| Formula | Symmetry | Case | measured | Functional | Result |
|---|---|---|---|---|---|
| BiLi$_{3}$N$_{2}$ | #164 | - | - | HSE06 | calculated direct gap E$_{g}$^dir 1.11 eV |
| MgCs$_{2}$Br$_{4}$ | #139 | - | - | r2SCAN+rVV10 | magnetic moment 0.00 μB per atom |
| PbFCl-type UOCl | - | - | - | r2SCAN+U | V/N 18.9 Å³/atom |
| TaNdO$_{4}$ | #15 | - | volume = 13.12 Å³/atom (diffraction) | GGA-PBE | V/N 13.6 Å³/atom |
| Cs$_{2}$GeF$_{6}$ | #225 | - | density = 4.1 g/cm³ (298 K) | r²SCAN | ρ 4.15 g/cm^3; E$_{coh}$ 4.19 eV/atom |
| SnCo$_{2}$Se$_{3}$S | #8 | element: Co | - | r2SCAN+U+V | mean U_LR (r2SCAN) 5.80 eV; average metal–ligand intersite Hubbard V from linear response (r2SCAN) 0.35 eV |
| EuAlB$_{2}$O$_{6}$ | #148 | - | - | r²SCAN | magnetic moment 0.60 μB per atom |
| Ni$_{2}$Li$_{5}$F$_{12}$ | #149 | - | - | r2SCAN+U | largest atomic magnetic moment 2.24 Bohr magnetons; magnetisation μ$_{0M}$ 0.20 T |